DFT results

CuLiO₂ (space group R3̄m, rhombohedral) by HSE06 hybrid DFT → net moment 0.00 μB per atom
O₁₁Sc₂Ti₄ (space group C2/c, monoclinic) by r2SCAN meta-GGA → volume 10.7 Å³ per atom
anatase-type tin dioxide by r2SCAN meta-GGA → density 6.13 g/cm³, energy above competing phases 86 meV/atom, cohesive energy 4.76 eV/atom [observed: SnO2 (cassiterite, P42/mnm): density 7 g/cm³ (synthetic); SnO2 (tetragonal, P42/mnm): cohesive energy 1370 kJ/mol (atomization energy at 0 K)]
NbV₂ (space group Fd3̄m, cubic), spin-orbit: if heavy by linear response in r2SCAN → electron-phonon coupling λ in r2SCAN, with any correction for spin-orbit coupling 1.19
Ba₂Gd₂O₅ (space group P4mm, tetragonal) by r2SCAN meta-GGA → energy of formation -3.21 eV per atom
MgSnGe2Se4 (space group P-4m2) by r2SCAN+rVV10 → computed band gap 0.00 eV
Be₅Si₃Ti₄ (space group Pm, monoclinic) by r2SCAN meta-GGA → net moment 0.00 μB per atom
iridium ditelluride (space group C2/m, monoclinic) by r2SCAN, from the optical spectrum → plasma energy of the free electrons 1.53 eV [observed: IrTe2 (P-3m1): plasma energy 4.84 eV (roughly, in the basal plane, at 300 K, by optical reflectance, on a single crystal)]
O₈Sn₃Zr (space group P2/m, monoclinic) by r2SCAN meta-GGA → density 6.47 g/cm³, energy above competing phases 20 meV/atom, cohesive energy 5.50 eV/atom
Mo₃O₁₄V₂ (space group P3, trigonal) by DD-r2SCANH with spin-orbit coupling → excess of the least direct gap over the band gap by DD-r2SCANH 0.25 eV
GeHfIr₄Sb₃Ti₃ (space group R3m, rhombohedral) by r2SCAN meta-GGA → energy of formation -0.89 eV per atom
Tb4YN3 (space group R-3m) by r2SCAN meta-GGA → volume 19.6 Å³ per atom
MgZnAl2Sb2Te2 (space group Pmn21) by r2SCAN meta-GGA → volume 30.2 Å³ per atom
Bi₂La (space group C2/m, monoclinic) by r2SCAN+rVV10 → energy of formation -0.89 eV per atom
ScMo₂C₂H(011̄1) slab (space group P3̄m1, trigonal) by r2SCAN meta-GGA → work function 3.76 eV
Ag3GaAl5 (space group P3m1), spin-orbit: if heavy by anisotropic Eliashberg theory in r2SCAN → superconducting temperature by anisotropic Eliashberg theory in r2SCAN, with any correction for spin-orbit coupling 1.3 K
aluminum antimonide (space group P6₃mc, hexagonal) by phonons at Γ and the response to a field (r2SCAN) → static permittivity, as AMSET was given it 11.5, polar phonon's effective energy 41 meV
Mg₂O₁₆Zr₇ (space group P1̄, triclinic), temperature: 300 by Boltzmann equation in PET-MAD, on a structure that the potential relaxed and DFT didn't → mean lattice thermal conductivity at 300 K by the Boltzmann equation in a learned potential 2.52 W/(m K), lattice thermal conductivity in its best direction at 300 K by the Boltzmann equation in a learned potential 2.84 W/(m K), lattice thermal conductivity in its worst direction at 300 K by the Boltzmann equation in a learned potential 2.33 W/(m K), ratio of the best direction's lattice thermal conductivity to the worst's at 300 K by the Boltzmann equation in a learned potential 1.22, mean lattice thermal conductivity with one isotope of each element at 300 K by the Boltzmann equation in a learned potential 2.53 W/(m K), mean width of the phonons, as a share of their frequency, at 300 K by the Boltzmann equation in a learned potential 2.96 %
Al₃Ga₅O₁₂ (space group Cm, monoclinic) by HSE06 hybrid DFT → computed least direct gap 4.86 eV, computed band gap with spin-orbit coupling 4.86 eV, density 5.15 g/cm³, energy above competing phases 4 meV/atom
Re₂TaV₂ (space group I4/mmm, tetragonal), NSP calculation by r2SCAN meta-GGA → density 14.83 g/cm³, cohesive energy 6.81 eV/atom, states at Fermi level 0.31 per eV per atom
tetragonal silver gallium sulfide by r2SCANh → computed band gap 2.26 eV [observed: band gap 2.7 eV]
HgZn3Te4 (space group I-42m), carriers: both by HSE06 hybrid DFT → electron mass in HSE06, in the lightest direction 0.10 mₑ, electron mass in HSE06, in the heaviest direction 0.11 mₑ, density-of-states mass of the electrons in HSE06 0.10 mₑ, assured density-of-states mass of the electrons in HSE06 0.10 mₑ, complexity factor of the electrons in HSE06 0.9, assured complexity factor of the electrons in HSE06 0.9
aluminum diboride (space group P6/mmm, hexagonal), spin-orbit: if heavy by r2SCAN meta-GGA → logarithmic mean energy of the phonons that couple 47.4 meV, London penetration depth without defects in r2SCAN, with any correction for spin-orbit coupling 26 nm, coherence length without defects in r2SCAN, with any correction for spin-orbit coupling 535 nm, spread of the superconducting gap over the Fermi surface in r2SCAN, with any correction for spin-orbit coupling 98 %, product of λ and the phonons' mean square energy in r2SCAN, with any correction for spin-orbit coupling 1621 meV²
Mo3N4 (space group P63/m) by r2SCAN meta-GGA → net moment 0.00 μB per atom
Ga₂GePtS₄ (space group P1, triclinic) by r2SCAN meta-GGA → volume 19.3 Å³ per atom
ZnB2Se4 (space group I-4) by GGA-PBEsol → shear modulus 43 GPa, Young's modulus 107 GPa
BNbSi (space group Cmcm, orthorhombic), spin-orbit: if heavy by r2SCAN meta-GGA → resistivity at 300 K of a square wire 8 nm wide in r2SCAN, with any correction for spin-orbit coupling 25.0 μΩ cm
Al₄O₉Rh₂ (space group P3̄c1, trigonal) by HSE06 hybrid DFT → computed least direct gap 3.96 eV, computed band gap with spin-orbit coupling 3.90 eV, density 5.54 g/cm³, energy above competing phases 60 meV/atom
Cr₂O₅Ti (space group C2/c, monoclinic) by r2SCAN meta-GGA → mass that the first step takes up from ice 7.8 %
C₃NbZr₂ (space group P6₃/mmc, hexagonal) by r2SCAN meta-GGA → volume 12.4 Å³ per atom
CuO₄Pd₃ (space group Pmna, orthorhombic), temperature: 300 by Boltzmann equation in the hybrid HSE06 → mean width of the phonons, as a share of their frequency, at 300 K by the Boltzmann equation in HSE06 0.40 %, share of the lattice thermal conductivity that is tunnelling between modes at 300 K by the Boltzmann equation in HSE06 0.41 %
4Hb-TaS2 (space group P63/mmc) by rev-vdW-DF2 → net moment 0.00 μB per atom